Experiment gives AlB2 (P6/mmm) a formation enthalpy of -16 kcal/mol (298 K). According to rSCAN, hexagonal aluminum diboride (P6/mmm, hexagonal) (remark: doubtful: it includes the strain energy of another functional's geometry) has a formation energy of -0.06 eV per atom.

At the PBE level, a high-temperature lanthanum borate(010) slab (thickness t = 10.3 Å) shows a mean distance to the nearest neighbour of 1.576 Å, a distance between the film's outermost nuclei of 9.685 Å and a shortest distance between two atoms of 1.360 Å.

In experiments on ZrC (Fm-3m), the volume is 12.98 Å³/atom (298 K, diffraction). At the PBE level, rock salt zirconium carbide (Fm-3m, cubic) shows a volume of 13.1 Å³ per atom.

According to PBE, triclinic Mg4SnGeSi2N8 (P1, triclinic) has a density of 3.974 g/cm³, a mean distance to the nearest neighbour of 1.879 Å, a lattice constant a of 5.165 Å, a lattice constant b of 5.544 Å, a lattice constant c of 6.666 Å and a mean distance from Ge to its 4 nearest neighbours of 1.888 Å.

At the PBE+D3(BJ) level, trigonal TiPtSSe3 (P3m1, trigonal) shows a density of states within about 0.4 eV of the Fermi level of 0.341 states/eV per atom.

At the PBEsol level, monoclinic Si6CSn3Ge2 (Cm, monoclinic) shows a calculated band gap of 0.00 eV.

At the PBEsol level, rhombohedral PtNiTe2 (R3m, rhombohedral) shows a lattice constant a of 3.892 Å, a lattice constant c of 19.09 Å, a density of 10.13 g/cm³, a mean distance to the nearest neighbour of 2.545 Å and a shortest distance between two atoms of 2.494 Å.

According to optB88-vdW, V_{Ge}^0 (site 11 of 11) in triclinic Ge11Si (P1, triclinic) (supercell size: 24 atoms) has a calculated gap between filled and empty levels of 0.000 eV.

According to PBE+D3(BJ), Ga_{Si} in trigonal SiSSe (P3m1, trigonal) (1 out of 9) has a lattice constant a of 3.369 Å, a lattice constant c of 5.943 Å, a mean distance from the doped site to its 6 nearest neighbours of 2.494 Å and a change in volume per atom of 1.043 %.

According to optB88-vdW, As_{Se} (site 5 of 5) in monoclinic Pt4SSe7 (Pm, monoclinic) (7.14% As substitution) has a density of states within about 0.4 eV of the Fermi level of 0.220 states/eV per atom.

At the PBE level, the (100) surface of Pb2Si3C5 (C2) (15.0 Å film) shows a mean distance to the nearest neighbour of 1.932 Å, a distance between the film's outermost nuclei of 15.70 Å and a shortest distance between two atoms of 1.565 Å.

According to PBEsol, Pb_{In} in hexagonal In2GaAlO6 (P-6m2, hexagonal) (1 out of 6) has a substitution energy of 2.58 eV.

At the LDA level, Y2ScAlN4 (R-3m) shows a lattice constant a of 3.225 Å and a lattice constant c of 31.24 Å.

According to r2SCAN, the (10-10) surface of SrCa2F6 (P-3m1) (6.8 Å film) has a surface energy of 0.79 J/m².

Measurements on WP (Pnma) find a = 5.722, b = 3.243, c = 6.211 Å (MnP-type orthorhombic, 300 K, Pnma setting, powder X-ray diffraction, on the paper's own axes) and a density of 12.3 g/cm³ (MnP-type). According to PBE, orthorhombic tungsten phosphide has a lattice constant a of 5.755 Å, a lattice constant b of 3.270 Å, a lattice constant c of 6.251 Å, a density of 12.13 g/cm³, a mean distance to the nearest neighbour of 2.474 Å and a shortest distance between two atoms of 2.474 Å.

According to PBE, a (111) film of Ni3Fe (about 10 Å thick, with Pt for the outermost Ni) has a largest spin moment on one atom of 2.976 μB.

According to LDA, P_{Te} in trigonal Cd3S2Te (P3m1, trigonal) (1 in every 4, with -3% equibiaxial strain parallel to (0001) in the ordered crystal's frame) (remark: doubtful: the moment doesn't fit the electron count, so bands are partly filled on this k-mesh) has a net spin moment of the cell of 0.555 μB and a largest spin moment on one atom of 0.084 μB.

At the optB88-vdW level, orthorhombic SnCSi10 (C222, orthorhombic) (remark: doubtful: it includes the strain energy of another functional's geometry) shows an energy of mixing from CSi5 and SnSi5 in the I-4m2 structure of -23.00 meV/atom.

At the SevenNet-l3i5 (machine-learned potential) level, ReCoP (Pnma) shows a volume of 12.0 Å³ per atom.

At the PBE level, Si_{N} (next to 3 Ge and 1 Sn) in orthorhombic SnGe2N4 (Imma, orthorhombic) (1 out of 16) (remark: doubtful: it includes the strain energy of another functional's geometry) shows a substitution energy of 1.63 eV.

According to r2SCAN, a hexagonal cadmium sulfide(10-10) slab (thickness t = 10.7 Å) has a mean distance to the nearest neighbour of 2.485 Å, a distance between the film's outermost nuclei of 8.819 Å and a shortest distance between two atoms of 2.416 Å.

At the PBEsol level, a trigonal lithium hexafluorozirconate(10-10) slab (P-31m, trigonal) (thickness t = 8.6 Å) shows a mean distance to the nearest neighbour of 1.946 Å, a distance between the film's outermost nuclei of 7.169 Å and a shortest distance between two atoms of 1.872 Å.

According to PET-OMat-S (machine-learned potential), trigonal Sn2Ge3Si3 (P3m1, trigonal) has a bulk modulus of 58 GPa.

At the WC level, a trigonal Pb3GeSn2(11-20) slab (P3m1, trigonal) (thickness t = 7.1 Å) shows an electron affinity of 3.93 eV.

According to LDA, double perovskite strontium zinc tungstate (P2_1/c, monoclinic) has a formation energy of -2.85 eV per atom.

According to PBE, V_{Na}^0 in C15 NaPt2 (Fd-3m, cubic) (supercell size: 24 atoms) (remark: doubtful) has a density of states within about 0.4 eV of the Fermi level of 0.516 states/eV per atom.

At the HSE06@PBE level, monoclinic HfSi2N4 (P2_1/m, monoclinic) shows a calculated band gap of 3.58 eV.

When Ta2O5 (phase not stated) is measured, the electron affinity is 3.3 eV. At the HSE06@PBE level, an orthorhombic tantalum pentoxide(010) slab (Cmmm, orthorhombic) (thickness t = 19.5 Å) shows an electron affinity of 3.99 eV.

According to r2SCAN+rVV10, Zn_{Te}^0 (2-fold site) in monoclinic Hg2ZnTe3 (C2, monoclinic) (24-atom supercell, elemental reference states) (remark: doubtful: it includes the strain energy of another functional's geometry) has a formation energy of 1.54 eV.

At the rev-vdW-DF2 level, a sheet of GeBi2Se2Te2 (R3m) (1 layer) shows a mean distance to the nearest neighbour of 2.939 Å, a height between the outermost atoms of 10.95 Å and a lattice constant a of 4.194 Å.

According to LDA, an orthorhombic silica(110) slab (C222_1, orthorhombic) (thickness t = 12.9 Å) has a mean distance to the nearest neighbour of 1.597 Å, a distance between the film's outermost nuclei of 10.35 Å and a shortest distance between two atoms of 1.538 Å.

According to LDA, Sn_{Al} in wurtzite aluminum phosphide (1 out of 18) (remark: doubtful: it includes the strain energy of another functional's geometry) has a substitution energy of 1.95 eV.